Computed values

crystal; symmetry; case; functional; remark; result; expt.
Hg2Se3TeZn2; Cm, No. 8; -; MACE-MPA-0 (machine-learned potential); -; average volume per atom 28.7 Å^3/atom; -
A15 trichromium silicide; -; niobium incorporated on the silicon sublattice (NbSi), 1-in-8 replacement; PET-OMat-S (machine-learned potential); -; substitution energy E_sub 2.83 eV; -
C3GeSi; Cm, No. 8; -; RPA@r²SCAN; -; ΔH_mix relative to Si2C3 (Cm) and Ge2C3 (Cm) -0.696 meV atom⁻¹; -
Au2Ga2ScY; P-3m1, No. 164; (11-20) facet, t_film = 6.6 Å; optB88-vdW; -; WF 4.49 eV; -
zirconium(IV) fluoride (ZrF4); P21/c, No. 14; (001) facet, t_film = 3.8 Å; HSE06; -; calculated energy gap 7.09 eV; -
AgAl2Au2Ca; P-3m1, No. 164; (10-10) facet, t_film = 7.7 Å; r2SCAN; -; WF 4.21 eV; -
Li3PS4; Pmn21; Sb substituting for S (site 1 of 3), 1 in 16; DD-r²SCANH; -; "calculated widest band gap in the vicinity of the Fermi level 2.601 eV; calculated HOMO-LUMO energy gap ΔEHL 2.601 eV; net μ_spin per cell 1 μB; max. atomic spin moment ms 0.556 μB"; -
AuPdSb2Sn6; -; thin (100)-oriented layer, approximately 12 Å thick, indexed in the unit cell of the ordered structure; PBEsol; -; WF 4.19 eV; -
MoVS4; -; As substituting for S (next to 2 Mo and 1 V) in a sheet, 1 in 24; r²SCAN+SOC; -; WF 6.06 eV; -
rock salt potassium bromide; Fm-3m, No. 225; (001) facet, t_film = 9.8 Å; HSE06; -; electron affinity χ 1.30 eV; KBr (Fm-3m): electron affinity 0.9 eV (published photoelectric threshold minus luminescence-excitation gap)
Ag2AlBa; -; thin (11-20)-oriented layer, about 11 Å thick, orientation given in the ordered crystal's axes, with copper in place of the outermost silver; HSE06; -; WF 3.05 eV; -
Ge4Nb3Ti2Zr; Amm2, No. 38; -; SevenNet-0 (machine-learned potential); -; average volume per atom 17.5 Å^3/atom; -
CdP2; Pna21; Co substituting for P (site 2 of 2), 1 in 16; r²SCAN0; -; "calculated widest band gap in the vicinity of the Fermi level 2.219 eV; calculated HOMO-LUMO energy gap ΔEHL 2.219 eV"; undoped CdP2 (phase not stated): band gap 2.02 eV
Al2Au2LaZn; C2/m, No. 12; cadmium incorporated on the gold sublattice (CdAu), 1-in-8 replacement; MACE-MPA-0 (machine-learned potential); -; substitution energy E_sub 1.27 eV; -
AsCoO4; C2/m, No. 12; 2D form, 2-layer; r2SCAN; -; calculated direct band gap 2.006 eV; -
Mo2O9Zn3; P21/m, No. 11; arsenic incorporated on the molybdenum sublattice (AsMo) (site 2 of 2), 1-in-4 replacement; HSE06; -; "calculated widest band gap in the vicinity of the Fermi level 3.705 eV; calculated HOMO-LUMO energy gap ΔEHL 0.480 eV; net μ_spin per cell 1 μB; max. atomic spin moment ms 0.236 μB"; -
Ga4PdSr2Zn3; C222, No. 21; germanium incorporated on the gallium sublattice (GeGa) (site 2 of 3), 1-in-12 replacement; HSE06; -; DOS within ~0.4 eV of EF 0.351 states/eV per atom; -
Ga3Si5V4; P1, No. 1; -; WC; doubtful: it includes the strain energy of another functional's geometry; E_form -0.16 eV atom⁻¹; -
GeIn4S3; Pmmn, No. 59; (100) facet, t_film = 8.3 Å; HSE06; -; WF 3.93 eV; -
Fe3CoNi; -; (11-20) film, about 7 Å thick; PBEsol; not the ground state; total magnetic moment per atom 2.04 μB/atom; -
Ag3AsO4; P-1; neutral O vacancy (site 2 of 4), 32-atom cell, from the pure elements; PBEsol; -; formation enthalpy 1.50 eV; -
B19 NbPt; -; (100) facet, t_film = 11.5 Å; GAM; doubtful: it includes the strain energy of another functional's geometry; E_surf 2.27 J/m²; -
hexagonal-diamond Ge; P63/mmc; N substituting for Ge, 1 in 48; r2SCAN; -; "cell parameter a 3.965 angstrom; length of lattice vector c 6.559 angstrom; average of the 4 shortest interatomic distances from the doping site 2.122 angstrom; change in average atomic volume -2.006 %"; -
FePd5; -; thin (010)-oriented layer, approximately 11 Å thick, with Ni on the outermost Pd sites; PBEsol; -; total magnetic moment per atom 0.92 μB/atom; -
AlCa2Ir2; Immm, No. 71; -; PET-OMat-S (machine-learned potential); -; average volume per atom 20.8 Å^3/atom; -
AuC2K; P42/mmc, No. 131; -; PBEsol; doubtful; orientationally averaged effective hole mass (harmonic average) 0.640 mₑ; -
ilmenite-type zinc metagermanate; -; iron incorporated on the germanium sublattice (FeGe), 1-in-8 replacement; PBEsol+SOC; -; "net μ_spin per cell 2.002 μB; max. atomic spin moment ms 1.720 μB; largest absolute orbital contribution to an atom's magnetic moment 0.010 μB"; -
LaLiSn2; Cmcm, No. 63; (100) facet, t_film = 11.3 Å; r2SCAN; -; E_surf 0.82 J/m²; -
molybdenum monophosphide (MoP); P3m1, No. 156; -; SCAN+rVV10; -; DOS within ~0.4 eV of EF 0.374 states/eV per atom; -
IrLa3Pd2Sn3; P-62m, No. 189; -; PBEsol; -; calculated energy gap 0.00 eV; -
Cr4ZnC2P; P-6m2; In substituting for Zn, 1 in 4; vdW-DF-cx; doubtful: it includes the strain energy of another functional's geometry; substitution energy E_sub 0.52 eV; -
wurtzite CdSe; P63mc; Mo substituting for Cd, 1 in 18; r²SCAN+rVV10; doubtful; "net μ_spin per cell 0.250 μB; max. atomic spin moment ms 0.196 μB"; -